Computed values

* triclinic CdHg₅S₂Se₄ (No. 1), +0.5% biaxial strain in the (001) plane: r2SCAN meta-GGA atomic volume 28.3 A^3/atom
* triclinic MnPtO₄ (No. 2): rVV10 atomic volume 11.4 A^3/atom
* tetragonal Cr₂Tl (No. 139): GAM atomic volume 15.2 A^3/atom
* orthorhombic La₄CuIn₃ (No. 25), +1% uniaxial strain along [010]: HISS+SOC atomic volume 31.5 A^3/atom
* orthorhombic Rb₃K₃OS₂ (No. 42): SevenNet-0 (machine-learned potential) atomic volume 30.1 A^3/atom
* orthorhombic Hf₂MgN (No. 63): r2SCAN meta-GGA atomic volume 16.8 A^3/atom
* hexagonal Rb₆ICl₅ (No. 189): GGA-PBEsol atomic volume 37.1 A^3/atom
* monoclinic V₂S₅ (No. 11): PET-MAD-S 1.6+D3(BJ) (machine-learned potential) atomic volume 19.9 A^3/atom
* YWO4 (Cmmm): DFT-LDA atomic volume 12.6 A^3/atom
* rhombohedral In₃GaSe₂S₂ (No. 160), -1% biaxial strain in the (0001) plane: r²SCAN+D3(BJ) atomic volume 26.3 A^3/atom
* orthorhombic TaO₂F (No. 74): GGA-PBEsol atomic volume 15.2 A^3/atom
* trigonal Cd₃Hg₂Zn₃S₈ (No. 156): r²SCAN+SOC atomic volume 23.2 A^3/atom
* monoclinic La₆As₂PSb₃ (No. 12): MACE-MPA-0 (machine-learned potential) atomic volume 32.0 A^3/atom
* monoclinic SnSi₆C (No. 6): PET-MAD-S 1.6 (machine-learned potential) atomic volume 18.5 A^3/atom
* hexagonal NaNbS₂ (No. 187): MACE-MPA-0+D3(BJ) (machine-learned potential) atomic volume 17.7 A^3/atom; vs experimental value: NaNbS2 (P63/mmc): volume = 17.81 Å³/atom (diffraction)
* Cs2Mg2SnTe4 (C2/m): GGA-PBEsol atomic volume 36.8 A^3/atom